{"formula": "orthorhombic ordered Zr0.5Ti0.5VSi4", "sg": "C222, No. 21", "xc": "r²SCAN", "formation energy per atom [eV/atom]": -0.42}
{"formula": "monoclinic AgW3Ta", "sg": "Cm, No. 8", "xc": "PET-OMAD-S (machine-learned potential)", "average volume per atom [Å3/atom]": 16.2}
{"formula": "B2 AuMg", "case": "neutral gold antisite on the magnesium site (AuMg), 32-atom cell", "xc": "GGA-PBE", "density of states N(E) averaged over approximately EF ± 0.4 eV [states/eV per atom]": 0.278}
{"formula": "orthorhombic ordered W0.75Mo0.25SeTe", "sg": "Pmm2, No. 25", "case": "arsenic substitutional on tellurium (AsTe) (next to 1 Mo and 2 W), 1 in 8", "xc": "PBE+D3(BJ)", "unit cell dimension a [Å]": 3.384, "lattice parameter b [Å]": 13.10, "cell length c [Å]": 5.848, "⟨d⟩ from the doped site to its 3 NNs [Å]": 2.538, "relative change in mean atomic volume [%]": -2.221}
{"formula": "trigonal AlGa2P2As(11-20) slab", "sg": "P3m1, No. 156", "case": "3.9 Å film", "xc": "HSE06@PBE", "calculated minimum vertical band gap [eV]": 2.766}
{"formula": "trigonal Al2NP", "sg": "P3m1, No. 156", "case": "gallium substitutional on aluminum (GaAl) (3-fold site), 1 in 18", "xc": "DFT-LDA", "substitution energy [eV]": 1.28}
{"formula": "HfO2", "sg": "Pca21", "case": "P substituting for O (3-fold site), 1 in 16", "xc": "r²SCAN", "remark": "doubtful: it includes the strain energy of another functional's geometry", "substitution energy [eV]": 8.48}
{"formula": "PbTe", "sg": "Fm-3m", "case": "(110) surface, 13.5 Å film", "xc": "HSE", "calculated band gap [eV]": 1.14, "observed": "bulk PbTe (Fm-3m): band gap = 0.31 eV (direct)"}
{"formula": "LT-PtTiGe", "case": "indium substitutional on germanium (InGe), 1 in 8", "xc": "DFT-LDA", "remark": "doubtful: it includes the strain energy of another functional's geometry", "substitution energy [eV]": 1.28}
{"formula": "C40 CrSi2", "sg": "P6222", "xc": "HSE", "calculated minimum vertical band gap [eV]": 1.599, "observed": "smallest direct gap = 0.67 eV (optical absorption)"}
{"formula": "tetragonal BiNaSeS", "sg": "I41md, No. 109", "xc": "SevenNet-l3i5 (machine-learned potential)", "average volume per atom [Å3/atom]": 25.6}
{"formula": "monoclinic HfSeS", "sg": "Cm, No. 8", "xc": "PET-OMat-S+D3(BJ) (machine-learned potential)", "average volume per atom [Å3/atom]": 23.1}
{"formula": "monoclinic SnZrSSe3", "sg": "Cm, No. 8", "case": "2D sheet, 1 layer", "xc": "HSE06@PBE", "calculated band gap [eV]": 1.60}
{"formula": "orthorhombic SnTiSrBaO6", "sg": "Pmm2, No. 25", "xc": "GGA-PBE", "remark": "doubtful: it includes the strain energy of another functional's geometry", "formation energy per atom [eV/atom]": -2.53}
{"formula": "monoclinic MgCaO4(001) slab", "sg": "P21/c, No. 14", "case": "10.3 Å film", "xc": "HSE06@PBE", "ionization energy [eV]": 5.95}
{"formula": "monoclinic Si4CGe3", "sg": "Cm, No. 8", "xc": "DFT-LDA", "calculated band gap [eV]": 0.00}
{"formula": "orthorhombic AlGaZnO4", "sg": "Imma, No. 74", "xc": "GGA-PBEsol", "average volume per atom [Å3/atom]": 9.9}
{"formula": "tetragonal CdTi(100) slab", "sg": "P4/nmm, No. 129", "case": "4.3 Å film", "xc": "GGA-PBEsol", "density of states N(E) averaged over approximately EF ± 0.2 eV [states/eV per atom]": 1.227}
{"formula": "tetragonal ordered CoGa0.5Al0.5", "sg": "P4/mmm, No. 123", "xc": "MACE-MPA-0 (machine-learned potential)", "average volume per atom [Å3/atom]": 11.8}
{"formula": "monoclinic Ti5C2N3", "sg": "C2/m, No. 12", "case": "boron substitutional on nitrogen (BN) (site 1 of 2), 4.76% B", "xc": "r²SCAN", "density of states N(E) averaged over approximately EF ± 0.4 eV [states/eV per atom]": 0.312}
{"formula": "Ta2O5", "sg": "Pmmn", "case": "(010) surface, 6.5 Å film", "xc": "r²SCAN", "mean nearest-neighbour (NN) spacing [Å]": 1.928, "geometric slab thickness excluding atomic radii [Å]": 4.539, "minimum nearest-neighbour distance [Å]": 1.881}
{"formula": "Ga5AlN6", "sg": "P31m", "case": "C substituting for N (site 1 of 3), 5.56% C", "xc": "GGA-PBEsol", "remark": "doubtful: the moment doesn't fit the electron count, so bands are partly filled on this k-mesh", "total spin moment ms of the cell [μ_B]": 0.850, "max. atomic spin moment ms [μ_B]": 0.169}
{"formula": "monoclinic WNbS4", "sg": "Cm, No. 8", "case": "2D sheet, 1 layer", "xc": "DFT-LDA", "density of states N(E) averaged over approximately EF ± 0.2 eV [states/eV per atom]": 0.445}
{"formula": "orthorhombic Sn2PbO3", "sg": "Pmmn, No. 59", "case": "2D sheet, 2 layers", "xc": "rev-vdW-DF2", "cleavage energy Ecl [J m⁻²]": 0.42}
{"formula": "NbVN2", "sg": "P-6m2", "case": "(11-20) surface, 7.2 Å film", "xc": "GGA-PBE", "E_vac − EF [eV]": 4.04}
{"formula": "Cd3SSeTe", "sg": "P1", "case": "As substituting for Te (site 1 of 2), 1 in 4", "xc": "GGA-PBE", "unit cell dimension a [Å]": 4.362, "lattice parameter b [Å]": 7.573, "cell length c [Å]": 11.72, "⟨d⟩ from the doped site to its 4 NNs [Å]": 2.626, "relative change in mean atomic volume [%]": -2.173}
{"formula": "trigonal SnSi2CGe2(11-20) slab", "sg": "P3m1, No. 156", "case": "5.7 Å film", "xc": "PBEsol+D3(BJ)", "remark": "doubtful: it includes the strain energy of another functional's geometry", "specific surface energy [J m⁻²]": 1.38}
{"formula": "spinel Zn2SnO4", "sg": "Fd-3m", "xc": "GGA-PBEsol", "formation energy per atom [eV/atom]": -1.50}
{"formula": "monoclinic PtSnS2Se2", "sg": "P2/m, No. 10", "xc": "PBE+D3(BJ)", "remark": "doubtful: the gap is so narrow that the bands may be inverted", "hole eff. mass (directional harmonic avg.) [mₑ]": 0.278}
{"formula": "Co5Ge2Si3", "sg": "C2/m", "case": "(100) surface, 12.0 Å film", "xc": "PET-OMat-S (machine-learned potential)", "specific surface energy [J m⁻²]": 0.28}
{"formula": "orthorhombic silver sulfide", "sg": "Cmcm, No. 63", "xc": "HSE06@PBE", "calculated maximum gap around the Fermi energy [eV]": 2.144, "calculated highest occupied to lowest unoccupied eigenvalue gap [eV]": 2.144, "observed": "Ag2S (monoclinic phase I (distorted anti-PbCl2 type), P21/c): band gap = 0.9 eV (synchrotron IR transmission)"}
{"formula": "NaYBi", "sg": "I4/mmm", "case": "(100) surface, 9.0 Å film", "xc": "GGA-PBE", "mean nearest-neighbour (NN) spacing [Å]": 3.174, "geometric slab thickness excluding atomic radii [Å]": 8.401, "minimum nearest-neighbour distance [Å]": 2.999}